MACE-MPA-0 (machine-learned potential) gives Zr2NiAsP (space group P63/mmc) (remark: without LO-TO splitting) an ω_max(Γ) of 436 cm-1.

modified Tersoff (force field) gives hexagonal diamond Si (space group P63/mmc) (+1.5% shear strain between [0001] and [1-100]) a strain energy of 0.832 meV atom⁻¹ and a shear stress component of 0.887 GPa.

HSE predicts that NbRu5Ge4 (space group P4/mmm) has an atomic volume of 14 Å3/atom.

BEEF-vdW predicts that UFe4C4 (space group I4/m) (remark: doubtful: it includes the strain energy of another functional's geometry) has an E_f of 0.0 eV per atom.

HSE gives BaNi2Si (space group Pmmn) a theoretical band gap of 0.0 eV.

r²SCAN gives CaCuO2 (space group Cmmm) (under 12 GPa pressure) an atomic volume of 11 Å3/atom.

GGA-PBEsol gives Ca2SbTaO6 (space group R-3) (at 6 GPa) a lowest Γ-point phonon frequency excluding acoustic modes (imaginary reported as negative) of -59.99 cm-1.

vdW-DF3-opt2 gives P2Se3 (space group P-3m1) an atomic volume of 21 Å3/atom.

PBEsol+SOC predicts that PbH4 (space group C2/c) has a theoretical band gap of 3.5 eV.

vdW-DF-cx predicts that AlBiTe (space group Pnma) has a theoretical band gap of 0.8 eV.

rev-vdW-DF2 gives Nb2SnMoSe8 (space group Pmm2) a mean density of states in a window of roughly ±0.4 eV centred on E_F of 0.645 states/eV per atom.

Experiment gives Bi4S3 (R-3m) a volume of 27.83 Å³/atom (diffraction). GGA-PBEsol gives ikunolite (Bi4S3) an atomic volume of 27 Å3/atom.

WC gives In2Al2NAs3 (space group Cmmm) a mean density of states in a window of roughly ±0.2 eV centred on E_F of 0.383 states/eV per atom.

SevenNet-l3i5 (machine-learned potential) predicts that MnGaGe (space group P4/nmm) has an atomic volume of 15 Å3/atom.

GAM gives PdCu2In2 (space group R-3m) a theoretical band gap of 0.0 eV.

SevenNet-l3i5 (machine-learned potential) predicts that CrCo2Se4 (space group C2/m) has an E_f of -0.4 eV per atom.

When TiO2 (phase not stated) is measured, the band gap is 3.2 eV (bulk). r²SCAN predicts that hollandite titania has a theoretical band gap of 3.0 eV.

PET-OMat-S (machine-learned potential) predicts that CrAu7 (space group P4/mmm) has an incompressibility of 120 GPa.

HSE12 predicts that PdSBr (space group C2/m) (+3% biaxial (001) strain at constant perpendicular cell length) has a theoretical min. direct gap of 2.065 eV.

WC gives RuPd3Ge4 (space group Pm) (+2% biaxial strain in the (001) plane) a theoretical band gap of 0.0 eV.

SOGGA gives Pb4Zn2Se3Te3 (space group C2/m) (under 1.5 GPa pressure) an atomic volume of 26 Å3/atom.

r²SCAN gives CoNi2Sn3 (space group P-3m1) a volumetric mass density of 9.535 g/cm³, a mean nearest-neighbor separation of 2.712 Å, a cell parameter a of 4.437 Å, a lattice parameter c of 5.439 Å and a Sn-site bond length averaged over the 8 nearest neighbours of 2.718 Å.

BLYP gives Sr2AlNbO6 (space group C2/m) an atomic volume of 12 Å3/atom.

PBE+U gives EuTmCuS3 (space group Cmcm) an atomic volume of 21 Å3/atom.

SCAN gives Cd2LaInSi (space group I4mm) (remark: doubtful: it includes the strain energy of another functional's geometry) an E_f of -0.4 eV per atom.

SCAN predicts that Sc5P4Se (space group Immm) has a mean density of states in a window of roughly ±0.2 eV centred on E_F of 0.180 states/eV per atom.

r²SCAN predicts that BaBF5 (space group Pmn21) ((001) biaxial strain, ε = +1.5%) has a strain energy of 1.069 meV atom⁻¹ and an average of the two in-plane principal stresses (tension taken as positive) of 1.351 GPa.

LDA gives CsRbPtCl4Br2 (space group I-4m2) a theoretical band gap of 1.4 eV.

rVV10 gives carbon dioxide (space group P42/mnm) (under 4 GPa pressure) a lowest Γ-point phonon frequency excluding acoustic modes (imaginary reported as negative) of 146.8 cm-1.

mBEEF predicts that ZrTiSe4 (space group P2/m) (-3% biaxial strain in the (001) plane) has a theoretical band gap of 0.0 eV.

PET-OMat-S (machine-learned potential) gives Sn7S2Se2Te3 (space group R-3m) an atomic volume of 29 Å3/atom.

MACE-MPA-0+D3(BJ) (machine-learned potential) gives PbPtO3 (space group Cmcm) an atomic volume of 13 Å3/atom.